crystal, space group, case, experiment, theory, remark, result
V2SbTe, "Pmm2, orthorhombic", -, -, PBEsol, -, maximum local magnetic moment 1.78 Bohr magnetons; spontaneous magnetization 0.00 T; magnitude of the spin polarization at the Fermi level 0.0 %; ferromagnetic stabilization energy relative to the lowest competing magnetic order -67 meV per magnetic atom
NaCu2VSe4, "P-42m, tetragonal", -, -, r²SCAN, -, E_f -0.7 eV per atom
Ga2AlTe3, "Cm, monoclinic", -, -, r2SCAN+rVV10, -, E_f -0.4 eV per atom
UTi2O6, "C2/m, monoclinic", -, "density = 6.36 g/cm³ (brannerite, single crystal, X-ray density)", r2SCAN+rVV10, -, ρ 6.40 g cm⁻³; energy relative to the most stable decomposition products -3 meV/atom; cohesion energy 7.15 eV per atom
LiMoO2, "F-43m, cubic", -, -, r²SCAN, -, ρ 6.19 g cm⁻³; energy relative to the most stable decomposition products 48 meV/atom; cohesion energy 5.28 eV per atom
NaLi2Ac3P4, "R-3m, rhombohedral", -, -, r2SCAN+rVV10, -, ρ 5.70 g cm⁻³; cohesion energy 4.35 eV per atom
Nd2AlO3N, "I4mm, tetragonal", -, volume = 12.28 Å³/atom (diffraction), r²SCAN, -, atomic volume 12 Å^3/atom
Pt2SeBr2, "Immm, orthorhombic", -, -, HSE06, -, theoretical direct band gap 1.98 eV
Mn2FeSe4, "I-42m, tetragonal", "double counting: fixed, kelvin: 600", -, PBEsol+DMFT at 600 K with a fixed double counting, -, "minimum of the magnetic-ion character at the VBM and at the CBM (DMFT, 0 if gapless or if the gap is set by a wide band) 0.0 %"
CsAgSiCl6, "P2_1, monoclinic", -, -, r2SCAN+rVV10, -, net magnetization 0.0 μ_B/atom
Mn3CrO6, "P1, triclinic", -, -, r2SCAN+U, the magnetic order is undecided, maximum local magnetic moment 3.85 Bohr magnetons; spontaneous magnetization 1.71 T; magnitude of the spin polarization at the Fermi level 100 %
V11Al5, "Pm-3m, cubic", -, -, r²SCAN, -, E_f -0.3 eV per atom
parkerite-type Ni3Bi2Se2, -, -, -, r²SCAN, -, E_f -0.2 eV per atom
KAuTe, "P6_3/mmc, hexagonal", -, -, rev-vdW-DF2, -, E_f -0.7 eV per atom
Mn3PtC, Pm-3m, -, -, r²SCAN, -, net magnetization 0.0 μ_B/atom
BaMgSbF, "P4/nmm, tetragonal", -, -, r²SCAN, -, net magnetization 0.0 μ_B/atom
ScRh4Al3, "Im-3m, cubic", -, -, r²SCAN, -, net magnetization 0.0 μ_B/atom
Mg3Ni2Al2O8, "C2/m, monoclinic", -, -, a study of an altermagnet's splitting in HSE06 (with PBEsol's k-mesh correction), from a coarse k-mesh, average altermagnetic spin splitting (HSE06) 0.093 eV
NaCuMn2F8, "P-1, triclinic", -, -, r2SCAN+U, -, E_f -2.7 eV per atom
Sc(HF2)F2, "C2/m, monoclinic", -, -, HSE06, -, theoretical E_gap 8.8 eV
Mn5O6, "C2/m, monoclinic", -, -, r²SCAN, -, ρ 5.18 g cm⁻³; energy relative to the most stable decomposition products 91 meV/atom; cohesion energy 4.94 eV per atom; DOS at E_F 0.21 per eV per atom
Sr3Mn2O6(O2), Cm, -, -, r2SCAN+U, -, theoretical direct band gap 0.99 eV
Mg2In5Ga, "P4/mmm, tetragonal", -, -, PBE, -, atomic volume 25 Å^3/atom
Li2FeO3, C2/m, -, -, r²SCAN, -, E_f -1.9 eV per atom
Ta3Os2Si3, "Cmcm, orthorhombic", -, -, r²SCAN, -, ρ 13.90 g cm⁻³; energy relative to the most stable decomposition products 87 meV/atom; cohesion energy 7.29 eV per atom; DOS at E_F 0.41 per eV per atom
MoAl5B3C, "P3m1, trigonal", -, -, r²SCAN, -, E_f -0.1 eV per atom
FeB-type HfSi, "Pnma, orthorhombic", -, -, PBE, -, net magnetization 0.0 μ_B/atom
CuCrO2, R-3m, -, -, r²SCAN, -, ρ 5.66 g cm⁻³; energy relative to the most stable decomposition products -50 meV/atom; cohesion energy 5.03 eV per atom
TaNbC, "P3m1, trigonal", -, -, r²SCAN, -, E_f -0.6 eV per atom
Cs2Cu2TiTe4, "P4_2/mcm, tetragonal", -, -, PBE, -, ρ 5.21 g cm⁻³; cohesion energy 3.33 eV per atom
MnFeCo3, "R3m, rhombohedral", -, -, r²SCAN, -, ρ 8.26 g cm⁻³; energy relative to the most stable decomposition products 24 meV/atom; cohesion energy 4.55 eV per atom; DOS at E_F 0.51 per eV per atom
Cs2NaYBr6 double perovskite, -, -, -, PBE, -, net magnetization 0.0 μ_B/atom